- SbGaO3 in Pm-3m: PBEsol (remark: without LO-TO splitting) highest optical phonon frequency at Γ 699 cm^-1
- Li2CN2 in I4/mmm: PBEsol (remark: without LO-TO splitting) highest optical phonon frequency at Γ 2062 cm^-1 [expt.: highest zone-centre phonon 2035 cm⁻¹ (powder, diffuse-reflectance FTIR)]
- MgAu3 in I4/mmm: HSE06 B_0 120 GPa
- BaNaSeF in P4/nmm: PBEsol atomic volume 24 Å³/atom